Task: estimate the r2SCAN result for brannerite-type V2MgO6 (C2/m, monoclinic).
Answer: formation energy -2.68 eV atom⁻¹
Experiment gives it a formation enthalpy of -2200 kJ/mol (298 K, Kubaschewski's thermochemical tables).

Q: What does r2SCAN give for rhombohedral RhBO3 (R-3c, rhombohedral)?
A: The formation energy is -1.76 eV atom⁻¹.

Q: What does r2SCAN give for orthorhombic Th-Pd compound ThPd2 (Cmcm, orthorhombic)?
A: The formation energy is -0.88 eV atom⁻¹.

Q: What does r2SCAN give for Re5Ga4Si6 (P4/n)?
A: The formation energy is -0.30 eV atom⁻¹.

Task: estimate the r2SCAN result for monoclinic Sc5TaN6 (scandium tantalum nitride) (C2/m, monoclinic).
Answer: formation energy -2.08 eV atom⁻¹

Q: What does r2SCAN+rVV10 give for orthorhombic Ca-Th-Ir compound CaThIr (Cmcm, orthorhombic)?
A: The formation energy is -0.67 eV atom⁻¹.

Task: estimate the r2SCAN+rVV10 result for Li3NbO4 (P2/c).
Answer: formation energy -2.66 eV atom⁻¹

Q: What does r2SCAN give for tetragonal Lu-Zr-Pd compound Lu3Zr4Pd8 (I4/mmm, tetragonal)?
A: The formation energy is -0.79 eV atom⁻¹.

Q: What does r2SCAN give for MgHg2CdS4 (P-4m2)?
A: The formation energy is -0.71 eV atom⁻¹.

Task: estimate the r2SCAN result for tetragonal Ca5Pd2Sb (calcium palladium antimonide) (I4/mcm, tetragonal).
Answer: formation energy -0.77 eV atom⁻¹

Q: What does r2SCAN+rVV10 give for tetragonal Li-Re-Al compound LiReAl (P4/nmm, tetragonal)?
A: The formation energy is -0.17 eV atom⁻¹.

Q: What does r2SCAN give for ScNbO4 (I41/a)?
A: The formation energy is -3.32 eV atom⁻¹.

Task: estimate the r2SCAN result for NiAsP (Pbca).
Answer: formation energy -0.35 eV atom⁻¹

Q: What does r2SCAN give for tetragonal Zr-Co-Ag compound Zr2CoAg2 (I4/mmm, tetragonal)?
A: The formation energy is -0.14 eV atom⁻¹.

Q: What does r2SCAN give for orthorhombic AcIr2P (actinium iridium phosphide) (Cmcm, orthorhombic)?
A: The formation energy is -0.95 eV atom⁻¹.

Task: estimate the r2SCAN result for Hf3PtGa5 (P-62m).
Answer: formation energy -0.61 eV atom⁻¹